| crystal | symmetry | case | functional | remark | IP [eV] | measured |
|---|---|---|---|---|---|---|
| tungsten disulfide | P63/mmc | 2D slab, 3-layer-thick film | HSE06@PBE | - | 5.32 | WS2 (R3m): ionisation energy 5.74 eV (film, 1 layer) |
| θ-Al2O3 | C2/m | (100) surface, 17.2 Å film | HSE06@PBE | - | 8.19 | - |
| silver carbonate(001) | P21/m | 4.9 Å thick film | r²SCAN | - | 5.92 | - |
| Bi2InSbTe6 | Pm | sheet, 2 layers | PBE+D3(BJ) | doubtful | 4.96 | - |
| hafnium titanate(100) | Pmma | 7.8 Å thick film | PBE | - | 6.77 | - |
| WZ aluminum arsenide(10-10) | - | 13.9 Å thick film | PBE | - | 5.32 | AlAs (F-43m): ionisation energy 6 eV |
| Zr3HfSe8 | Pmm2 | sheet, 2 layers | LDA | doubtful | 6.00 | - |
| Al2InP3(11-20) | P3m1 | 6.0 Å thick film | r²SCAN | - | 5.69 | - |
| CdMgSe2(110) | I-42d | 8.5 Å thick film | PBE0@PBE | - | 7.04 | - |
| potassium nitrate(11-20) | R3m | 5.5 Å thick film | PBE | - | 6.03 | - |
| bismuth selenide(100) | Pnma | 11.7 Å thick film | WC | - | 5.28 | - |
| carbon(110) | Fd-3m | film thickness: 3.8 Å, termination: H | PBEsol | - | 3.88 | - |
| VO2(B) | C2/m | (100) surface, 5.7 Å film | r²SCAN | - | 5.59 | - |
| CdTe2Zn(11-20) | P3m1 | 6.6 Å thick film | r²SCAN | - | 5.70 | - |
| Al2As3Ga(010) | Imm2 | 18.3 Å thick film | r²SCAN | - | 5.42 | - |
| BN | P-6m2 | sheet, 4 layers | optB88-vdW | doubtful | 6.05 | - |